## ZrSiO4 in I41/amd
HSE06@PBE results
computed energy band gap: 6.9 eV
experiment: band gap 6.5 eV (body-centred tetragonal, approximate)

## monoclinic Cr2Ti4K2O13 in C2/m, #12
r2SCAN results
net spin moment: 0.2 μ_B/atom

## MoTaTe4, atomically thin sheet
PBEsol results
remark: doubtful: it includes the strain energy of another functional's geometry
E_form: -0.3 eV/atom

## orthorhombic ZrHfO4 in Pmmn, #59, (001) biaxial strain, ε = -1.6%
PBE results
computed energy band gap: 4.4 eV

## monoclinic SnSiO4 in P2_1/c, #14, under 5 GPa pressure
LDA results
computed lowest direct bandgap: 2.075 eV

## Cu3Au5 in I4/mmm
PBEsol results
E_form: 0.0 eV/atom

## NiAs-type NiTe
r2SCAN results
average volume per atom: 18 Å3/atom
experiment: volume 18.45 Å³/atom (diffraction)

## trigonal AlGa2P2As in P3m1, #156
r2SCAN+D4 results
average electron effective mass: 0.37 m_e

## rhombohedral Sn2Si3Ge5 in R3m, #160
PET-OMAD-S (machine-learned potential) results
B0: 62 GPa

## InTeI, atomically thin sheet, uniaxially strained by +1.5% along a shortest lattice vector
PBE results
energy difference ΔE with respect to the unstrained lattice: 0.816 meV/atom
σ2D (uniaxial, tensile positive): 0.313 N/m

## Pb3SSe2 in C2/m
SevenNet-0 (machine-learned potential) results
E_form: -0.6 eV/atom

## ZrTi3O8 in C222
GFN1-xTB (tight binding) results
computed energy band gap: 1.7 eV

## BiSbTe3 in R3m
PET-OMAD-S+D3(BJ) (machine-learned potential) results
lowest ω_opt(Γ) (< 0 if imaginary): 51.71 cm^-1

## rhombohedral AsGaSe2Te in R3m, #160
PET-OMat-S (machine-learned potential) results
remark: doubtful: it includes the strain energy of another functional's geometry
E_form: -0.1 eV/atom

## cubic NiCoSi in F-43m, #216
PBEsol results
DOS within ~0.2 eV of EF: 1.465 states/eV per atom
mean Fermi speed: 2.064 10⁵ m/s
electron spin polarization in an energy window around EF: -59.50 %
max. atomic spin moment ms: 0.987 μ_B

## trigonal ZrSSe in P-3m1, #164
PBE+D3(BJ) results
B0: 37 GPa

## tetragonal Al3Cu2Ni in P4/mmm, #123, cell parameters taken from PtCu2Al3
PBEsol results
average nearest-neighbor distance: 2.595 Å
average of the 14 shortest interatomic distances from the Ni site: 2.757 Å

## rhombohedral Sc4YN5 in R-3m, #166
PET-OMAD-S (machine-learned potential) results
remark: without LO-TO splitting
highest phonon wavenumber at q = 0 (without LO–TO splitting): 643 cm^-1

## orthorhombic ZrHfSi2O8 in Amm2, #38
GLLB-SC results
directionally averaged hole effective mass (harmonic mean): 1.563 m_e

## cubic ZnCo2C in Fm-3m, #225
PBEsol results
lowest ω_opt(Γ) (< 0 if imaginary): -323.7 cm^-1

## monoclinic Sn2ZnCd3O8 in Pm, #6
SevenNet-l3i5 (machine-learned potential) results
E_form: -1.3 eV/atom

## Y2ScInN4 in R-3m
r2SCAN results
computed energy band gap: 1.2 eV

## trigonal Mg2YbSb2 in P-3m1, #164, (0001) biaxial strain, ε = +0.75%
HSE06 results
remark: 4f levels left out
computed lowest direct bandgap: 1.859 eV

## monoclinic FePt3 in C2/m, #12
PBE results
remark: not the ground state
average volume per atom: 15 Å3/atom
experiment: FePt3 (Pm-3m): volume 14.42 Å³/atom (diffraction)